When CuSO4 (Pnma) (on the r2SCAN+D4 structure) is calculated with DFT-HSE06 (remark: on the structure from r²SCAN+D4), the electronic permittivity is 3.02.

We ran RPBE on inverse spinel CuFe2O4 (Imma) and found that its spin moment of Cu is 0.50 μB and its spin moment of Fe is 3.57 μB.

We ran BEEF-vdW on Pd and found that its elastic constant C33 is 180 GPa, its elastic constant C44 is 67.5 GPa and its elastic constant C66 is 67.5 GPa. Experiment gives Pd (Fm-3m) a C44 of 72 GPa (cubic, single crystal, 298 K, adiabatic).

When rocksalt TaC is calculated with r2SCAN+D3, the bulk modulus is 348 GPa. Measurements on it find a bulk modulus of 344 GPa (room-temperature experiment of Brown et al. 1966).

We ran r2SCAN+D4 on K4Nb2S11 (Pca21) and found that its lattice constant a is 13.171 Å, its lattice constant b is 7.436 Å and its lattice constant c is 17.938 Å. Experimentally, it has a = 13.107, b = 7.471, c = 17.966 Å (293 K, diffraction, on the paper's own axes).

When α-BeCl2 is calculated with SCAN, the volume is 22.9 Å³ per atom. Experimentally, BeCl2 (Ibam) has a volume of 22.58 Å³/atom (diffraction).

When CuSO4·5H2O (P-1) is calculated with DFT-PBEsol, the formation energy is -1.13 eV per atom. When CuSO4·5H2O (P-1) is measured, the formation enthalpy is -2279.7 kJ/mol for CuSO4(H2O)5.

We ran SCAN on Cr23C6 (Fm-3m) and found that its formation energy is 0.10 eV per atom. In experiments on it, the formation enthalpy is -0.122 eV/atom (298.15 K, oxygen-saturated carbide, third-law CO equilibrium).

When skutterudite CeOs4P12 is calculated with SCAN, the spin moment of Ce is 0.00 μB.

When α-Cd3P2 (P42/nmc) (on the r2SCAN structure) is calculated with DFT-HSE06, the calculated band gap is 0.67 eV. Experimentally, Cd3P2 (P42/nmc) has a band gap of 0.5 eV.

We ran vdW-DF-cx on zero-dimensional perovskite Cs4PbBr6 (remark: without LO-TO splitting) and found that its highest zone-center phonon frequency is 122 cm⁻¹. As measured, Cs4PbBr6 (R-3c) has a highest zone-centre phonon of 126 cm⁻¹ (film, Raman spectroscopy).

We ran DFT-PBEsol on MnSO4 (Cmcm) and found that its formation energy is -1.45 eV per atom. In experiments on MnSO4 (Cmcm), the formation enthalpy is -1065.3 kJ/mol, or -1.8402 eV/atom (298 K).

When AgAuTe4 (silver gold telluride) (P2/c) is calculated with optB88-vdW, the elastic constant C33 is 83.1 GPa, the elastic constant C44 is 15.7 GPa and the elastic constant C66 is 28.3 GPa.

When monoclinic Ag3VO4 is calculated with DFT-PBEsol, the calculated least direct gap is 1.10 eV.

When Rb3Ti3O(PO4)3(P2O7) (Pca21) is calculated with RPBE, the formation energy is -2.37 eV per atom.

We ran r2SCAN+D4 on rhombohedral perovskite LaAlO3 and found that its isotropic shear modulus is 111 GPa, its isotropic Young's modulus is 283 GPa, its isotropic Poisson's ratio is 0.269, its elastic constant C11 is 358 GPa, its elastic constant C12 is 141 GPa and its elastic constant C13 is 106 GPa. Experiment gives it a C11 of 337 GPa (Brillouin scattering and ultrasound), a C12 of 151 GPa (Brillouin scattering and ultrasound) and a C13 of 93 GPa (Brillouin scattering and ultrasound).